compound & symmetry & case & measured & theory & remark & result \\
\hline
C4H6N2S2Ge & Pmmn & with the lattice vectors of C4H6N2S2Sn & - & HISS & - & theoretical Eg (direct) 5.053 eV \\
stannite Cu2HgSiTe4 & I-42m & +2% uniaxial strain along [100] & - & HSE06 & - & theoretical Eg (direct) 0.780 eV; E(ε) − E(0) 1.502 meV/atom; longitudinal stress in uniaxial tension (+) or compression (−) 0.593 GPa \\
orthorhombic CsPbBr3 & Pnma & -0.8% uniaxial strain along [010] & - & WC & - & theoretical Eg (direct) 2.866 eV \\
PbCN2 (lead cyanamide) & P6_3/mmc & - & - & r2SCAN+rVV10 & - & theoretical Eg (direct) 2.258 eV \\
HfZn2SiO6 & R3 & - & - & OFR2 & - & theoretical Eg (direct) 3.554 eV \\
AuS2Cl & C222_1 & with the lattice vectors of AuS2Br & - & DD-r2SCANH & - & theoretical Eg (direct) 2.210 eV \\
N-niobium(V) oxide & - & - & Nb2O5 (orthorhombic, Pbam): band gap 3.5 eV & SCAN+rVV10 & - & theoretical Eg (direct) 2.436 eV \\
Pb2Zn3S4Se & I-4m2 & with the lattice vectors of Zn3Hg2S4Se & - & r2SCAN & doubtful: the gap is so narrow that the bands may be crossed or inverted & theoretical Eg (direct) 1.055 eV \\
Rb3ClBr2 & P-3m1 & with the lattice vectors of Cs3ClBr2 & - & LDA & - & theoretical Eg (direct) 3.953 eV \\
PtRbCsC2 & P3m1 & - & - & HISS+SOC & - & theoretical Eg (direct) 1.891 eV; polycrystalline shear modulus in the Voigt-Reuss-Hill approximation 16.19 GPa; VRH-averaged elastic modulus E 42.47 GPa; C11 36.47 GPa; C12 18.92 GPa; C13 8.99 GPa \\
BiTaO4 (bismuth tantalate) & I4_1/amd & - & BiTaO4 (P-1): band gap 3.06 eV (powder, UV-vis diffuse reflectance) & LAK & - & theoretical Eg (direct) 4.025 eV \\
ZnHgCd4Te6 & P3m1 & uniaxial strain ε = +2% along [0001] & - & HSE06 & - & theoretical Eg (direct) 0.993 eV; E(ε) − E(0) 2.460 meV/atom; longitudinal stress in uniaxial tension (+) or compression (−) 1.209 GPa \\